## BiSbSe$_3$ (space group Pmn2$_1$, No. 31)
optB88-vdW results
volume per atom: 28.7 Å³ per atom

## AuBa$_2$Sb (space group Fm$\bar{3}$m, No. 225)
r2SCAN+SOC results
volume per atom: 35.2 Å³ per atom

## AgPdPtSi (space group P4mm, No. 99)
DFT (PBEsol) results
volume per atom: 14.7 Å³ per atom

## Al$_2$Fe$_7$ (space group P$\bar{3}$m1, No. 164), +3.6% biaxial strain in the (0001) plane
hybrid DFT (HSE06) results
volume per atom: 13.6 Å³ per atom

## Pb$_2$Ag$_2$Ba (space group I4/mmm, No. 139)
hybrid DFT (HSE06) results
volume per atom: 29.3 Å³ per atom

## Sn3Si4Ge7 (space group R3m)
DFT-LDA results
volume per atom: 23.3 Å³ per atom

## AgAl5 (space group P4/mmm)
SCAN+rVV10 results
volume per atom: 16.0 Å³ per atom

## Heusler AlPd$_2$Zr (space group Fm$\bar{3}$m, No. 225)
DFT (PBEsol) results
volume per atom: 16.3 Å³ per atom

## HgZnCuBO$_4$ (space group I$\bar{4}$, No. 82)
DFT (r2SCAN) results
volume per atom: 10.8 Å³ per atom

## Mn3Pb (space group Pm-3m)
DFT (r2SCAN) results
remark: not the ground state
volume per atom: 18.2 Å³ per atom

## ZnMoO$_4$ (zinc molybdate) (space group P2$_1$/c, No. 14), -1% biaxial strain in the (001) plane
DFT (PBEsol) results
volume per atom: 25.8 Å³ per atom
experiment: unstrained ZnMoO4 (P-1): volume 14.27 Å³/atom (diffraction)

## TiO2 (space group Fd-3m)
DFT (PBEsol) results
volume per atom: 24.1 Å³ per atom
experiment: TiO2 (P42/mnm): volume 10.41 Å³/atom (diffraction)

## YPd4Ag (space group F-43m)
DFT (r2SCAN) results
volume per atom: 17.5 Å³ per atom

## wurtzite gallium(III) arsenide (space group P6$_3$mc, No. 186)
DFT (r2SCAN) results
volume per atom: 22.7 Å³ per atom
experiment: GaAs (F-43m): volume 22.59 Å³/atom (diffraction)

## CuKH$_2$ (space group C2/m, No. 12)
vdW-DF-cx results
volume per atom: 15.4 Å³ per atom

## Co$_3$Si (space group P6$_3$/mmc, No. 194), +3% biaxial strain in the (10-10) plane
HISS results
volume per atom: 10.2 Å³ per atom

## ZnTiO$_3$ (zinc metatitanate) (space group Cmc2$_1$, No. 36)
SevenNet-0+D3(BJ) (machine-learned potential) results
volume per atom: 10.7 Å³ per atom

## Cd2Ge (space group Fm-3m)
DFT (r2SCAN) results
volume per atom: 23.2 Å³ per atom

## Ga$_2$La$_4$Si$_5$Ge (space group C2, No. 5)
SevenNet-0 (machine-learned potential) results
volume per atom: 22.5 Å³ per atom

## PtSnSe$_4$ (space group Imma, No. 74)
DFT (r2SCAN) results
volume per atom: 25.6 Å³ per atom

## ZnW$_2$O$_4$ (space group Fd$\bar{3}$m, No. 227)
DFT-LDA results
volume per atom: 10.8 Å³ per atom

## AlGa$_3$BSb$_5$ (space group Imm2, No. 44)
DFT-LDA results
volume per atom: 25.6 Å³ per atom

## CdMgTe$_2$ (space group Cm, No. 8)
PBEsol+D3(BJ) results
volume per atom: 32.3 Å³ per atom

## NiLaGe$_2$Si (space group I4mm, No. 107)
r2SCAN+rVV10 results
volume per atom: 18.0 Å³ per atom